Computed values

bartelkeite (PbFeGe3O7(OH)2·H2O) by r²SCAN+U => EFG V_zz (Pb) 9.23 ×10²¹ V/m², Pb-site field-gradient asymmetry parameter 0.27, EFG V_zz (Fe) 13.8 ×10²¹ V/m², Fe-site field-gradient asymmetry parameter 0.39
TiZn15 (space group P-6m2) by r2SCAN meta-GGA => nearest-neighbour Zn–Zn distance 2.65 Å, minimum Ti–Zn interatomic distance 2.69 Å
Pb2MgO2Cl2 (space group C2/m) by r²SCAN+rVV10 => average volume of lead atoms by Bader partitioning 24.3 Å3, average volume of magnesium atoms by Bader partitioning 5.2 Å3, average volume of oxygen atoms by Bader partitioning 14.0 Å3, average volume of chlorine atoms by Bader partitioning 29.3 Å3
Cs3Mn3V4O16 (space group P-1) by r²SCAN+U => average volume per atom 17 Å³ per atom; vs experiment: volume 16.60 Å³/atom (diffraction)
copper metavanadate (CuV2O6) (space group C2/c) by r²SCAN+U => average Cu Bader charge 1.35 e, average V Bader charge 2.32 e, average O Bader charge -1.00 e
Ni3PdZn4 (space group R-3m) by r2SCAN meta-GGA => free-carrier plasma frequency 6.10 eV, √⟨v_F²⟩ 5.68 ×10⁵ m/s, λ × ρ_0 8.98 ×10⁻¹⁶ Ω m², minimum unscreened plasma frequency 6.03 eV, maximum Drude plasma frequency 6.24 eV, ρλ product along the best axis 8.89 ×10⁻¹⁶ Ω m²
Na3InPu3Se8 (space group R-3m) by r²SCAN+rVV10 => magnitude of m_s(Pu) with SOC 4.42 Bohr magnetons, total spin magnetic moment with spin-orbit coupling 13.58 μB per formula unit
NaCl-type dysprosium phosphide by r2SCAN meta-GGA => interband contribution to ε_2 at 0.5 eV 0.83, interband contribution to ε_2 at 0.75 eV 3.2, interband contribution to ε_2 at 1 eV 10, interband contribution to ε_2 at 1.25 eV 11, interband contribution to ε_2 at 1.5 eV 12, interband contribution to ε_2 at 2 eV 9.8
Nb2Ni3Pt3 (space group R32) by r2SCAN meta-GGA => DOS at the Fermi level 0.62 per eV per atom
LaVON2 (space group P1) by r²SCAN shifted to the HSE06 gap => n(0) 3.09, optical permittivity ε_opt 9.55, real refractive index (589 nm) 3.61, long-wavelength birefringence 0.197, birefringence at 589 nm 0.459, direct absorption onset at α = 1 μm⁻¹ 1.89 eV
Ba3In2O5F2 (space group I4/mmm) by HSE06 hybrid DFT => calculated smallest direct gap 4.29 eV, calculated electronic band gap E_g with SOC included 3.22 eV
C22H18N4O4 (space group P-1) by r²SCAN+rVV10 => bulk modulus K 18 GPa
NiAs-type titanium monoselenide (space group P6_3/mmc) by r2SCAN meta-GGA => reflectance at 450 nm 34 %, reflectance at 550 nm 41 %, reflectance at 633 nm 47 %, reflectance at 650 nm 48 %
SrZnPdF6 (space group P312) by r2SCAN meta-GGA => E_hull 42 meV atom⁻¹, cohesive energy (E_coh) 4.12 eV atom⁻¹, ρ 4.58 g/cm^3
C11H7ClN4O (space group P-1) by r²SCAN+rVV10 => m_h* (3° from c*) 2.3 m₀, effective mass of holes at an angle of 3° to [110] 5.0 m₀, effective mass of holes at an angle of 25° to [1−10] 16 m₀
WOs3 (space group P6_3/mmc) by r2SCAN meta-GGA => free-carrier plasma frequency 6.16 eV, √⟨v_F²⟩ 5.17 ×10⁵ m/s, λ × ρ_0 7.23 ×10⁻¹⁶ Ω m², minimum unscreened plasma frequency 4.79 eV, maximum Drude plasma frequency 8.26 eV, ρλ product along the best axis 4.11 ×10⁻¹⁶ Ω m²